Computed values

Q: What does DFT-r2SCAN give for BaNi$_{4}$P$_{4}$Sc (P4/mmm, tetragonal)?
A: The density of states at the Fermi level is 0.56 per eV per atom.

Q: What does r2SCAN shifted to the HSE06 gap give for rhombohedral GaMo$_{4}$Se$_{8}$?
A: The theoretical E$_{onset}$ − E$_{g}$ is 0.10 eV, the direct optical absorption onset E$_{onset}$ at 10 μm⁻¹ is 1.96 eV, the α at 589 nm (direct transitions only) is 4.2 per μm and the maximum theoretical PV efficiency for a 0.5-micrometer-thick absorber (direct absorption only) is 21.6 %.

Q: What does r2SCAN+rVV10 give for C$_{4}$H$_{4}$MnN$_{8}$O$_{2}$ (P2$_{1}$/c, monoclinic)?
A: The magnetic moment is 0.00 μB per atom.

Task: estimate the DFT-r2SCAN result for CuHfInZr (P4mm, tetragonal).
Answer: Hf-5d N(E$_{F}$) per eV per Hf atom 1.02, Zr-4d N(E$_{F}$) per eV per Zr atom 0.98, Cu-3d N(E$_{F}$) per eV per Cu atom 0.11, In-5s N(E$_{F}$) per eV per In atom 0.009 and In-5p N(E$_{F}$) per eV per In atom 0.14

Q: What does DFT-r2SCAN give for Ga$_{6}$RhSr (P4/mmm, tetragonal)?
A: The distance between nearest gallium atoms is 2.48 angstrom, the NN Rh–Ga separation is 2.55 angstrom and the NN Sr–Ga separation is 3.29 angstrom.

Q: What does DFT-r2SCAN give for Au$_{5}$CaGa$_{2}$ (Immm, orthorhombic)?
A: The CIE 1976 lightness is 88, the a* is -3, the b* (CIELAB color) is 6 and the C* is 7.

Q: What does r2SCAN+rVV10 give for Br$_{5}$HgPt (C2/c, monoclinic)?
A: The density of states at the Fermi level is 0.063 per eV per atom.

Q: What does r2SCAN+rVV10 give for DyFrTe$_{4}$ (P4/nbm, tetragonal)?
A: The formation energy from the elements is -1.11 eV/atom.

Task: estimate the r2SCAN+rVV10 result for C$_{4}$H$_{7}$KO$_{6}$ (Cc, monoclinic).
Answer: average electron effective mass 4.00 mₑ

Q: What does DFT-r2SCAN give for Nb2Mn3Ir (C2/m)?
A: The Curie-Weiss temperature θ$_{CW}$ is -1190 K.

Q: What does r2SCAN+rVV10 give for As$_{2}$SbSr$_{3}$ (P-62m, hexagonal)?
A: The 4p orbital population per As atom (occupied states) is 4.4 and the centroid of the occupied As 4p PDOS (E$_{VBM}$ = 0) is -1.99 eV.

Q: What does DFT-r2SCAN give for Hf$_{2}$Ni$_{2}$Zr (P4/mbm, tetragonal)?
A: The mean Hf Bader volume is 15.4 Å³, the mean Zr Bader volume is 18.2 Å³ and the mean Ni Bader volume is 18.8 Å³.

Task: estimate the DFT-r2SCAN result for Pt$_{2}$SnY$_{2}$ (P4/mbm, tetragonal).
Answer: bulk modulus 110 GPa

Task: estimate the r2SCAN+rVV10 result for SbSe$_{4}$Y$_{5}$ (Immm, orthorhombic).
Answer: Se 4p-band center vs. E$_{F}$ (occupied states) -5.22 eV

Q: What does DFT-r2SCAN give for Bi$_{2}$CuTi$_{8}$ (C2/m, monoclinic)?
A: The mean Ti Bader volume is 14.9 Å³, the mean Cu Bader volume is 19.9 Å³ and the mean Bi Bader volume is 29.4 Å³.

Q: What does r2SCAN+rVV10 give for Ag$_{3}$Br$_{2}$Cl (P3m1, trigonal)?
A: The linear pressure coefficient of E$_{g}$ is -41.2 meV/GPa, the theoretical band-gap deformation potential dE_g/d ln V is 1.45 eV, the theoretical hydrostatic deformation potential of the lowest direct gap (dE/d ln V) is 1.45 eV and the B is 35.2 GPa.

Q: What does r2SCAN+rVV10 shifted to the HSE06 gap give for C$_{11}$H$_{9}$ClCuN$_{9}$ (P2$_{1}$/m, monoclinic)?
A: The 589 nm refractive index along an indicatrix axis inclined at 32° to a is 1.52, the refractive index (589 nm, 29° from c) is 2.27 and the refractive index along the b axis at 589 nm is 2.32.

Task: estimate the r2SCAN + spin-orbit coupling result for YbCO3 (Pmmn).
Answer: spin splitting of the valence band 0.00 meV, linear-in-k valence-band spin-splitting parameter 0.00 eV Å, energy separation of the spin-split conduction bands 0.00 meV and SOC-induced spin-splitting parameter α (conduction band) 0.00 eV Å

Task: estimate the r2SCAN+rVV10 result for CoGa$_{2}$Se$_{4}$ (P-3m1, trigonal).
Answer: logarithmic derivative of the magnetic moment with respect to volume 0.47 and B 38.4 GPa

Q: What does r2SCAN+rVV10 give for HfRb$_{2}$S$_{2}$Se (Cmcm, orthorhombic)?
A: The NN Hf–Se separation is 2.47 angstrom, the NN Hf–S separation is 2.50 angstrom and the NN Rb–S separation is 3.33 angstrom.

Task: estimate the DFT-r2SCAN result for Ge$_{2}$Na$_{2}$O$_{7}$Sn$_{2}$ (P-3, trigonal).
Answer: formation energy from the elements -1.77 eV/atom

Q: What does DFT-r2SCAN give for ScMgZn2 (P63/mmc) (remark: metallic, and in good metals electrons carry most of the heat)?
A: The K/μ is 1.45, the longitudinal wave speed c$_{L}$ is 5.47 km s⁻¹, the transverse wave speed c$_{T}$ is 3.28 km s⁻¹, the mean sound speed is 3.63 km s⁻¹, the characteristic Debye temperature Θ is 412 K and the minimum phonon thermal conductivity is 0.97 W m-1 K-1.

Task: estimate the r2SCAN+U+rVV10 result for BaI$_{6}$In$_{2}$Mn (R3, rhombohedral).
Answer: absolute value of the spin moment μ$_{S}$ at the Mn site (SOC included) 4.62 μ_B

Q: What does DFT-r2SCAN give for Al$_{3}$IrPt$_{2}$Zr$_{3}$ (P-62m, hexagonal)?
A: The 4d orbital population per Zr atom (occupied states) is 2.9, the Zr 4d-band center vs. E$_{F}$ (occupied states) is -2.46 eV, the 5d orbital population per Ir atom (occupied states) is 8.0, the Ir 5d-band center vs. E$_{F}$ (occupied states) is -3.37 eV, the 5d orbital population per Pt atom (occupied states) is 8.9 and the Pt 5d-band center vs. E$_{F}$ (occupied states) is -4.14 eV.

Q: What does r2SCAN+U give for Ag$_{2}$Cl$_{9}$Rb$_{3}$U (C2/m, monoclinic)?
A: The E$_{hull}$ is 29 meV atom⁻¹ and the density is 3.74 g/cc.

Task: estimate the r2SCAN+U+rVV10 result for C$_{8}$H$_{18}$Cl$_{3}$FeN$_{2}$O$_{6}$ (C2, monoclinic).
Answer: average net Bader charge per N atom -1.09 e, average net Bader charge per H atom 0.27 e, average net Bader charge per Fe atom 1.90 e, average net Bader charge per C atom 0.63 e, average net Bader charge per O atom -1.26 e and average net Bader charge per Cl atom -0.70 e

Q: What does DFT-r2SCAN give for Al$_{5}$Co$_{2}$ (P6$_{3}$/mmc, hexagonal) (remark: metallic, and in good metals electrons carry most of the heat)?
A: The K/μ is 1.47, the longitudinal wave speed c$_{L}$ is 7.72 km s⁻¹, the transverse wave speed c$_{T}$ is 4.61 km s⁻¹, the mean sound speed is 5.11 km s⁻¹, the characteristic Debye temperature Θ is 639 K and the minimum phonon thermal conductivity is 1.7 W m-1 K-1.
In experiments on it, the Debye temperature is 601 K (single crystal, calorimetric, relaxation calorimetry).

Task: estimate the r2SCAN+rVV10 result for Ag$_{2}$MnSe$_{4}$Si (I-42m, tetragonal).
Answer: electric field gradient V$_{zz}$ at Si 0.23 ×10²¹ V/m², asymmetry parameter of the electric field gradient at Si 0.08, electric field gradient V$_{zz}$ at Se 25.4 ×10²¹ V/m² and asymmetry parameter of the electric field gradient at Se 0.26

Q: What does r2SCAN+U give for CrFeO$_{12}$V$_{4}$ (C2, monoclinic)?
A: The ⟨μ$_{spin}$(Fe)⟩ including induced moments is 5 μ_B and the ⟨μ$_{spin}$(Cr)⟩ including induced moments is 3 μ_B.

Q: What does DFT-r2SCAN give for YAG (yttrium aluminum garnet)?
A: The C$_{11}$ is 336 GPa, the C$_{12}$ is 113 GPa and the C$_{44}$ is 115 GPa.
Experimentally, it has a C11 of 333 GPa (cubic), a C12 of 111.2 GPa (295 K) and a C44 of 115 GPa (ultrasonic velocities).

Q: What does DFT-r2SCAN give for Ir$_{5}$PSc (P4/mmm, tetragonal)?
A: The real dielectric function ε$_{1}$(633 nm) is 1.9 and the dielectric loss factor ε″ at 633 nm wavelength is 21.

Q: What does r2SCAN+rVV10 give for recoil-free γ-ray resonance absorption by antimony-121 in LaRuSb$_{2}$ (P4/nmm, tetragonal)?
A: The mean IS (vs. InSb) is 0.26 mm/s.